| Compound | Symmetry | Case | Theory | Remark | Result | measured |
|---|---|---|---|---|---|---|
| orthorhombic AuSb2Sn(100) surface | Cmmm, #65 | 5.9 Å thin film | PBEsol | - | WF 3.69 eV | - |
| monoclinic Ge4Si5Sn | Cm, #8 | - | optB88-vdW | - | calculated maximum bandgap in the neighbourhood of the Fermi energy 0.432 eV; calculated HOMO-LUMO energy gap ΔE_HL 0.432 eV | - |
| triclinic C4Ge3Si5Sn2 | P1, #1 | V_Si[0] (site 2 of 5), 28-atom supercell, elemental reference states | LDA | doubtful: it includes the strain energy of another functional's geometry | ΔE_f 0.46 eV | - |
| orthorhombic Mo4TaW3 | Immm, #71 | - | PBEsol | - | cell volume per atom 15.7 Å³ per atom | - |
| trigonal KNa7O4 | P3m1, #156 | - | PBEsol | - | cell volume per atom 19.3 Å³ per atom | - |
| Ti2NbPd | P4/mmm | - | r2SCAN | - | length of lattice vector a 3.188 Å; lattice parameter c 6.452 Å; ρ 7.473 g/cm^3; ⟨d_NN⟩ 2.770 Å; minimum nearest-neighbour distance 2.767 Å | - |
| hexagonal AlIrTh(10-10) surface | P-62m, #189 | 18.5 Å thin film | MS0 | doubtful: it includes the strain energy of another functional's geometry | surface energy γ 1.69 J m⁻² | - |
| tetragonal InPdTi2 | P4/mmm, #123 | Ag_Pd, site fraction 1/8 | HSE06 | - | DOS near E_F (about ±0.4 eV) 0.852 states/eV per atom | - |
| K2Pb2AsSb | P3m1 | neutral Sb vacancy, 24-atom cell | r2SCAN | - | average outward displacement of the defect's nearest neighbors -0.489 Å; maximum host-atom displacement 0.489 Å | - |
| rhombohedral Cu2Rh2Zn3(0001) surface | R-3m, #166 | 6.0 Å thin film | r2SCAN | - | DOS near E_F (about ±0.2 eV) 0.685 states/eV per atom | - |
| monoclinic AsIrSb | P21/c, #14 | - | optB86b-vdW | - | calculated minimum direct band gap 0.819 eV | - |
| ilmenite-type zinc tin trioxide | - | Fe_Sn, site fraction 1/8 | HSE06 | - | calculated maximum bandgap in the neighbourhood of the Fermi energy 2.201 eV; calculated HOMO-LUMO energy gap ΔE_HL 0.000 eV; total spin magnetic moment of the cell 4 μ_B; largest atomic spin magnetic moment 3.717 μ_B | undoped ZnSnO3 (R-3): optical gap 3.7 eV (at an unstated temperature, by optical absorption) |
| rhombohedral Cs3F6Ga(11-20) surface | R-3, #148 | 13.4 Å thin film | optPBE-vdW | - | E_vac − E_VBM 6.88 eV | - |
| tetragonal CuIn3Sr(100) surface | I4mm, #107 | 6.7 Å thin film | optPBE-vdW | doubtful: it includes the strain energy of another functional's geometry | surface energy γ 0.72 J m⁻² | - |
| tetragonal CuHfSc(100) surface | P4/nmm, #129 | 7.8 Å thin film | rev-vdW-DF2 | - | calculated E_g 0.00 eV | - |
| orthorhombic AuLa2Rh2(110) surface | Cmmm, #65 | 11.4 Å thin film | MGGAC | - | WF 2.60 eV | - |
| rhombohedral Al2GaInO6 | R-3, #148 | Ga_Al[0], 40 atoms per supercell | r2SCAN+rVV10 | - | calculated maximum bandgap in the neighbourhood of the Fermi energy 3.872 eV; calculated HOMO-LUMO energy gap ΔE_HL 3.872 eV | - |
| Ag2S | Cmcm | Hg substituting for Ag (6-fold site), 1 in 16 | HSE06 | - | energy of substitution 1.19 eV | - |
| rhombohedral Cl6HgMnRb2 | R-3, #148 | V_Rb[0], 30 atoms per supercell | r2SCAN | not the ground state | total spin magnetic moment of the cell 14 μ_B; largest atomic spin magnetic moment 4.389 μ_B | - |
| NbNi2 | P63/mmc | (10-10) surface, 8.2 Å film | HSE03 | doubtful: it includes the strain energy of another functional's geometry | surface energy γ 2.32 J m⁻² | - |
| tetragonal Al4As3P | I-42m, #121 | Ge_P, site fraction 1/5 | MACE-MPA-0+D3(BJ) (machine-learned potential) | - | energy of substitution 1.97 eV | - |
| tetragonal AgPt6Sn | P4/mmm, #123 | N_i[0], 32 atoms per supercell | PBEsol | - | DOS near E_F (about ±0.4 eV) 0.710 states/eV per atom | - |
| TaAuAg | P4/nmm | (110) surface, 6.0 Å film | r2SCAN+SOC | - | WF 4.53 eV | - |
| chalcopyrite CGSe | I-42d, #122 | Ti_Ga, site fraction 1/8 | r2SCAN+D3(BJ)-ATM | - | total spin magnetic moment of the cell 1 μ_B; largest atomic spin magnetic moment 0.861 μ_B | - |
| triclinic As2CuFe2H2O10 | P-1, #2 | V_O[0] (next to 1 As and 1 Fe), 34-atom supercell, elemental reference states | r2SCAN | not the ground state | ΔE_f 2.49 eV | - |
| Ba2SnBi2 | Cc | La substituting for Ba (7-fold site), 1 in 12 | HSE06 | - | energy of substitution 0.43 eV | - |
| monoclinic Ga2O7Si2(010) surface | P21/c, #14 | 14.1 Å thin film | HSE06 | - | ⟨d_NN⟩ 1.667 Å; slab thickness d between the centres of the outermost atoms 13.30 Å; minimum nearest-neighbour distance 1.578 Å | - |
| orthorhombic Ba2CuO3 | Immm, #71 | Ge_Cu, site fraction 1/5 | PBEsol | - | energy of substitution -1.01 eV | - |
| ZnPb3Se4 | Pm-3m | - | HISS | doubtful | DOS near E_F (about ±0.4 eV) 0.108 states/eV per atom | - |
| tetragonal palladium monoselenide (PdSe) | P42/m, #84 | Y_Pd (site 1 of 3), site fraction 1/16 | PBEsol | - | DOS near E_F (about ±0.4 eV) 0.223 states/eV per atom | - |
| hexagonal manganese monogermanide (MnGe) | P6/mmm, #191 | (10-10) surface plane, 7.2 Å thin film | HISS | - | net magnetic moment μ 1.91 μ_B/atom | - |
| triclinic O14P4SrV2 | P-1, #2 | N_P (site 1 of 2), site fraction 1/8 | r2SCAN | doubtful: it includes the strain energy of another functional's geometry | energy of substitution 9.26 eV | - |